BaI4 [P-1], (100) surface, 17.2 Å film
functional: optB88-vdW
ionization energy: 5.9 eV

V4Mo3Co [P4/mmm], Ta substituting for Mo (8-fold site), 1 in 12
functional: r²SCAN
lattice constant a: 3.040 Å
lattice constant c: 11.99 Å
mean distance from the doped site to its 8 nearest neighbours: 2.685 Å
change in volume per atom: 0.561 %

YMnAu4, (110) film, about 8 Å thick, with Ag for the outermost Au
functional: AM05
density of states within about 0.2 eV of the Fermi level: 0.563 states/eV per atom
largest spin moment on one atom: 4.104 μB

D03 Fe3Ga, Sn on the Ga site, 25% Sn
functional: r²SCAN
density of states within about 0.4 eV of the Fermi level: 0.747 states/eV per atom
spin polarisation near the Fermi level: -59.10 %
net spin moment of the cell: 30.54 μB
largest spin moment on one atom: 2.721 μB

KNbO3 (potassium metaniobate) [Pm]
functional: AM05
calculated widest gap near the Fermi level: 1.948 eV
calculated gap between filled and empty levels: 1.948 eV

Sc3Fe2Co7 [R-3m], Cu substituting for Fe, 1 in 6
functional: r²SCAN
density of states within about 0.4 eV of the Fermi level: 0.827 states/eV per atom
spin polarisation near the Fermi level: -55.87 %
net spin moment of the cell: 38.22 μB
largest spin moment on one atom: 2.682 μB

Au9 Bi2 In3 Sb1 [R3]
functional: SevenNet-l3i5 (machine-learned potential)
remark: doubtful: the cell and its end members may not have kept one structure
energy of mixing from Au3InBi and Au3InSb in the P3m1 structure: -2.665 meV/atom

Ba2SnTe3 [P-3m1], (11-20) surface, 11.9 Å film
functional: HSE06
mean distance to the nearest neighbour: 3.238 Å
distance between the film's outermost nuclei: 9.963 Å
shortest distance between two atoms: 2.963 Å

O8 Ta2 Zn3 [C2/c], Cr on the Ta site, 1 in 4
functional: PBEsol
net spin moment of the cell: 1 μB
largest spin moment on one atom: 0.859 μB

Ga1 Sb3 Te4 Y8 [R-3m], neutral vacancy on the Te sublattice (site 2 of 2), 32-atom cell
functional: PBEsol
density of states within about 0.4 eV of the Fermi level: 0.383 states/eV per atom

As1 Pd1 Ru1 [F-43m], (110) surface plane, 12.1 Å film
functional: HSE06
density of states within about 0.2 eV of the Fermi level: 0.464 states/eV per atom

L12 FePd3, Re on the Pd site, 1 in 24
functional: PBEsol
remark: doubtful
density of states within about 0.4 eV of the Fermi level: 1.035 states/eV per atom
spin polarisation near the Fermi level: -44.92 %
net spin moment of the cell: 30.82 μB
largest spin moment on one atom: 3.298 μB

Cu1 Ga3 Sc2 [P3m1]
functional: r²SCAN+D3(BJ)-ATM
density of states within about 0.2 eV of the Fermi level: 0.197 states/eV per atom

Ag8 Al1 [I4/mmm]
functional: EAM (force field)
volume: 17 Å³/atom

As1 P1 V1 W1 [Pmn2_1], (010) surface plane, 11.4 Å film
functional: SG4
remark: doubtful: it includes the strain energy of another functional's geometry
surface energy: 2.3 J/m2

Hf2TeS3Cl4 [Cm]
functional: HSE06+D3(BJ)
calculated band gap: 2.3 eV

Ce1 Ir1 O6 Sr2 [P2_1/c], (010) surface plane, 11.7 Å film
functional: HSE06
ionization energy: 4.8 eV

Fe1 Hf1 Li1 O6 Ti1 [R3]
functional: HSE06
elastic Debye temperature: 500.1 K

InGa2Al3Sb6 [Cm], Si substituting for Ga (site 2 of 2), 1 in 6
functional: mBEEF
remark: doubtful: it includes the strain energy of another functional's geometry
substitution energy: 1.4 eV

YbCuAl2 [C2/m], neutral Cu vacancy (site 2 of 2), 36-atom cell
functional: r²SCAN
density of states within about 0.4 eV of the Fermi level: 0.383 states/eV per atom

Ta5 W4 [I4/mmm], (110) surface plane, 13.7 Å film
functional: PBEsol
work function: 4.9 eV

Al1 C1 Hf1 Zr2 [Cmc2_1]
functional: HSE06
density of states within about 0.4 eV of the Fermi level: 0.466 states/eV per atom

Al1 Ga2 N3 [C222_1]
functional: OFR2
calculated widest gap near the Fermi level: 2.488 eV
calculated gap between filled and empty levels: 2.488 eV
lab value: Al1 Ga2 N3 (alloy, P63mc): band gap = 4.09 eV (film, photoluminescence peak)

Sr3Pt4Ge2 [C2/m]
functional: PBEsol
density of states within about 0.2 eV of the Fermi level: 0.403 states/eV per atom
shear modulus (Hill average): 20.82 GPa
Young's modulus (Hill average): 56.81 GPa
Poisson's ratio (Hill average): 0.364
longitudinal speed of sound in a polycrystal: 3.182 km/s
transverse speed of sound in a polycrystal: 1.470 km/s

Ge4 Li4 Lu1 Pt4 Y3 [P-43m]
functional: PBEsol
hole mass (harmonic mean over directions): 0.241 m_e
energy of mixing from LiLuPtGe and LiYPtGe in the F-43m structure: 0.023 meV/atom

BaFe2Se4 [I4/m], (100) surface, 11.5 Å film
functional: PBEsol+DMFT
largest lasting moment of a d shell in the paramagnet: 2.651 μB
largest instantaneous moment of a d shell: 2.877 μB

Cu2HfSe3 [P21/m]
functional: HSE06+D3(BJ)
calculated widest gap near the Fermi level: 1.150 eV
calculated gap between filled and empty levels: 1.150 eV

Pd5 Ti2 [C2/c], (001) surface plane, 3.5 Å film
functional: PBEsol
density of states within about 0.2 eV of the Fermi level: 0.910 states/eV per atom

B1 Hf4 In2 N1 [P-3m1], Pb on the In site, 1 in 8
functional: PBEsol
density of states within about 0.4 eV of the Fermi level: 0.384 states/eV per atom

Al2 Ga3 N4 P1 [Cm], Sn on the Ga site (next to 4 N), 1 in 9
functional: PBEsol
density of states within about 0.4 eV of the Fermi level: 0.119 states/eV per atom

Au1 Si1 Y1 [P6_3/mmc], neutral antisite Au on the Si sublattice, 24-atom cell
functional: HSE06
density of states within about 0.4 eV of the Fermi level: 0.380 states/eV per atom

SbBrCl3 [P1], neutral Br vacancy (site 1 of 2), 30-atom cell
functional: LDA
net spin moment of the cell: 1 μB
largest spin moment on one atom: 0.243 μB